Calculated properties

r2SCAN meta-GGA run on hexagonal IrMgB [P6_222], (10-10) slab finished: surface energy per unit area = 1.61 J/m2
r2SCAN meta-GGA run on LiMg4CoF12 [P21212] (remark: the magnetic order is undecided) finished: ferromagnetic stabilization energy relative to the lowest competing magnetic order = -1 meV per magnetic atom
DFT (PBEsol) run on tetragonal Bi2NiLa4 [I-42d], (210) slab, non-spin-polarized finished: electron work function = 3.29 eV
HSE06 hybrid DFT run on monoclinic Be3Zn2MgS6 [Pc] finished: theoretical VBM–CBM gap = 4.74 eV
r2SCAN+rVV10 run on triclinic In2CsTe4 [P-1] finished: average volume per atom = 45.3 Å³/atom
r2SCAN meta-GGA run on tetragonal ZnCo4Fe3 [P4/mmm] finished: shear modulus μ = 109 GPa, elastic modulus = 275 GPa
r2SCAN meta-GGA run on tetragonal Gd5Ba2Sb3Te4 [I4/mmm] finished: magnetization M = 0.00 μB/atom
r2SCAN meta-GGA run on tetragonal ordered Cs0.5K0.5AlSi [P4mm] finished: average volume per atom = 28.3 Å³/atom
r2SCAN+rVV10 run on tetragonal SnCuBaLiS4 [I-4] finished: shear modulus μ = 19 GPa, elastic modulus = 52 GPa
r2SCAN+rVV10 run on orthorhombic PbO [Pmc2_1] finished: theoretical smallest valence-to-conduction band separation at the same k-point = 2.46 eV; vs experiment: PbO (P4/nmm): smallest direct gap 2.84 eV (300 K, optical absorption)
HSE06 hybrid DFT run on orthorhombic Sn2KI4Cl [Cmcm] finished: theoretical VBM–CBM gap = 1.92 eV
r2SCAN meta-GGA run on tetragonal YPbO [P4/nmm], (102) slab finished: electron work function = 3.52 eV
HSEsol run on orthorhombic SnSr5Sb2 [Cmcm] finished: average volume per atom = 36.5 Å³/atom
r2SCAN meta-GGA run on rhombohedral ordered CaHf0.25Zr0.75S3 [R3] finished: magnetization M = 0.00 μB/atom
r2SCAN+rVV10 run on monoclinic BeAg2SiSe4 [Pc] finished: average volume per atom = 22.1 Å³/atom
HSE06 hybrid DFT run on LiThSnP3 [P-3m1] finished: theoretical VBM–CBM gap = 0.89 eV
r2SCAN, against HSE06's band edges run on trigonal TiSr3Ge2O9 [P-3m1], sodium atom occupying a strontium lattice site (Na_{Sr}) finished: dopant acceptor ionisation energy from the valence-band edge = 0.43 eV, deepest defect level measured from the nearest band edge = 0.43 eV
r2SCAN+rVV10 run on orthorhombic Nb7PdS16 [Pmma], (100) slab finished: surface energy per unit area = 0.20 J/m2
r2SCAN+U+rVV10 run on triclinic Cu3O4 [P-1], (102) slab finished: surface energy per unit area = 1.05 J/m2
r2SCAN+rVV10 run on SrSnAs2 [R-3m], (0001) surface finished: surface energy per unit area = 0.62 J/m2
r2SCAN meta-GGA run on trigonal Bi2Te3O12 [P-3m1] finished: ΔH_f = -1.10 eV per atom
r2SCAN meta-GGA run on MgFeIr2 [Fm-3m] finished: ΔH_f = -0.29 eV per atom
r2SCAN+rVV10 run on Sb4TeSe5 [P2/m], (001) surface finished: ionization potential (IP) = 5.43 eV
r2SCAN+U+rVV10 run on orthorhombic MoLi2O4 [Pnma], (010) slab (remark: perhaps lowered by a distortion) finished: surface energy per unit area = 0.40 J/m2
r2SCAN meta-GGA run on LaIrC2 [P41], (110) surface finished: electron work function = 3.05 eV
r2SCAN meta-GGA run on rhombohedral Zr8Cu3N8S6 [R-3m] finished: B_0 = 147 GPa
r2SCANh run on Sn7Ge15IrO44(PO4) [P1] finished: theoretical VBM–CBM gap = 2.04 eV
r2SCAN meta-GGA run on orthorhombic Ni3CaBaGe2 [Pmma], (001) slab finished: H adsorption energy (r2SCAN) = -1.09 eV, DFT-r2SCAN CO adsorption energy = -1.59 eV, r2SCAN adsorption energy of H relative to that of CO = 0.50 eV
r2SCAN+rVV10 run on CaSi2O5 [P21/c] finished: shear modulus μ = 52 GPa, elastic modulus = 128 GPa
r2SCAN+rVV10 run on BaSrZnTeO6 [P42/nnm] finished: shear modulus μ = 68 GPa, elastic modulus = 177 GPa
r2SCAN+rVV10 run on hexagonal MoW3Ta3LaS14 [P6_3/m] finished: average volume per atom = 20.4 Å³/atom
RPBE run on Ba2PdGeSi2 [Pmm2], (111) surface (remark: on the Si side of (111), O nearest to Ba, H to Si) finished: DFT-RPBE H2O dissociation barrier relative to the adsorbed molecule = 0.18 eV, DFT-RPBE transition state energy for dissociative chemisorption of H2O = -0.35 eV